Al1 Br4 Li1 in P-4m2 by PET-OMat-S+D3(BJ) (machine-learned potential) (remark: without LO-TO splitting) → highest-frequency Γ mode without LO–TO splitting 317 1/cm
O2 Ti1 in Fd-3m by SevenNet-l3i5+D3(BJ) (machine-learned potential) → volume per atom 24.6 A^3/atom; vs lab value: O2 Ti1 (P42/mnm): volume = 10.41 Å³/atom (diffraction)
As1 Ga2 In2 Sb3 in Pmm2 by DFT (PBEsol) → D_calc 5.611 g/cm3, avg. NN distance r_NN 2.623 angstrom, a 4.376 angstrom, cell length b 8.788 angstrom, c-axis length 6.227 angstrom, average of the 4 shortest interatomic distances from the Sb site 2.726 angstrom
Mo1 Pt2 Si3 in Pmc21, [001] axis strained uniaxially by -0.75% by PET-OMat-S (machine-learned potential) → total energy per atom referenced to zero strain 0.556 meV per atom, uniaxial stress (+ tensile, − compressive) -1.675 GPa
Al1 Ti1 in P-6m2, +2% isotropic strain within the (0001) plane by PET-OMat-S (machine-learned potential) → volume per atom 17.1 A^3/atom
beta-SiC, -1.5% axial strain along [001] at fixed cross-section by non-SCC DFTB (tight binding) → total energy per atom referenced to zero strain 3.003 meV per atom, uniaxial stress (+ tensile, − compressive) -6.177 GPa
Cd2STe in P3m1, +3% biaxial strain in the (0001) plane by Stillinger-Weber (force field) → volume per atom 30.3 A^3/atom
Bi2 Te3 in R-3m, +1% isotropic strain within the (0001) plane by PBE+D3(BJ) → volume per atom 33.7 A^3/atom; vs lab value: unstrained Bi2 Te3 (R-3m): volume = 33.95 Å³/atom (diffraction)
WO3 in P4/nmm, +1.5% biaxial strain in the (001) plane by DFT-LDA (remark: doubtful) → electron effective mass 0.23 m0; vs lab value: unstrained WO3 (P21/c): electron mass = 0.9 m_e (298 K, approximate value)
Ni2 Si2 Y1 in I4/mmm, +2.25% isotropic strain within the (001) plane by MACE-MPA-0 (machine-learned potential) → volume per atom 15.6 A^3/atom; vs lab value: unstrained Ni2 Si2 Y1 (I4/mmm): volume = 14.97 Å³/atom (diffraction)
Fe4 O8 V1 Zn1 in Imm2 by PBE+U → net spin moment 0.07 μB/atom
half-Heusler ScAuSn, [001] axis strained uniaxially by -1.5% by RPBE → total energy per atom referenced to zero strain 1.437 meV per atom, uniaxial stress (+ tensile, − compressive) -1.264 GPa
B2 AlRu in Pm-3m, constrained to the TiRu lattice by DFT (PBE) → K_0 145 GPa; vs lab value: unstrained AlRu (Pm-3m): bulk modulus = 208 GPa
Ca2 O6 Sn1 Ti1 in R3m, constrained to the Pb2TiSnO6 lattice by HSE06 hybrid DFT → computed minimum direct band gap 4.415 eV
InGaSb2 in P3m1, -3% uniaxial strain along [1-100] by PET-OMAD-S (machine-learned potential) → frequency of the lowest Γ-point optical mode (negative values denote imaginary frequencies) 30.77 1/cm
Na2ReCl6 in Fm-3m by DFT (PBEsol) → D_calc 3.378 g/cm3, avg. NN distance r_NN 2.573 angstrom, a 9.564 angstrom, average of the 12 shortest interatomic distances from the Na site 3.382 angstrom